LDA run on GaVC2 (P3m1), +3.6% biaxial strain in the (0001) plane, other dimensions held finished: near-Fermi-level density of states (DOS, window half-width ≈ 0.2 eV) = 0.313 states/eV per atom
PBE run on Ba1 Bi4 Mg4 Sr1 (P-3m1, #164), +2.4% uniaxial strain along [1-100] finished: harmonic average of the effective mass of holes over crystal directions = 0.070 mₑ, ΔE vs. the undeformed cell = 3.038 meV atom⁻¹, applied uniaxial stress (σ > 0 for tension) = 1.212 GPa
PET-MAD-S 1.6 (machine-learned potential) run on B1 Re3 (Cmcm, #63), at 15 GPa finished: cell volume per atom = 11.8 Å3/atom [experiment: B1 Re3 (Cmcm) at ambient pressure: volume = 12.21 Å³/atom (diffraction)]
MACE-MPA-0 (machine-learned potential) run on Ba2 O6 Ti1 Zr1 (Pmm2, #25), at 9 GPa finished: cell volume per atom = 13.7 Å3/atom
PBE run on Mo1 Ta1 (Cmmm, #65) finished: cell volume per atom = 16.9 Å3/atom
PBEsol run on CoPtPdNi (Pmmm) finished: cell volume per atom = 12.8 Å3/atom
PBE+D3(BJ) run on Mo1 S4 Ta1 (P-6m2, #187), +2% biaxial strain in the (0001) plane finished: near-Fermi-level density of states (DOS, window half-width ≈ 0.2 eV) = 0.400 states/eV per atom, ΔE vs. the undeformed cell = 11.13 meV atom⁻¹, average in-plane stress (tensile positive) = 5.045 GPa
PBE run on In2PSb (P-4m2) finished: cell volume per atom = 31.2 Å3/atom
PBEsol run on Mn9InGa2 (P-62m) (remark: doubtful) finished: magnetization M = 0.34 μB per atom
PBE run on Al1 Ga1 N2 (P2/m, #10) (remark: doubtful: it includes the strain energy of another functional's geometry) finished: formation energy per atom = -0.73 eV/atom
PET-OMat-S (machine-learned potential) run on Pt2GeSi (P21) finished: formation energy per atom = -0.41 eV/atom
CHGNet 0.3.0+D3(BJ) (machine-learned potential) run on As1 Ga4 P3 (Amm2, #38) finished: cell volume per atom = 20.7 Å3/atom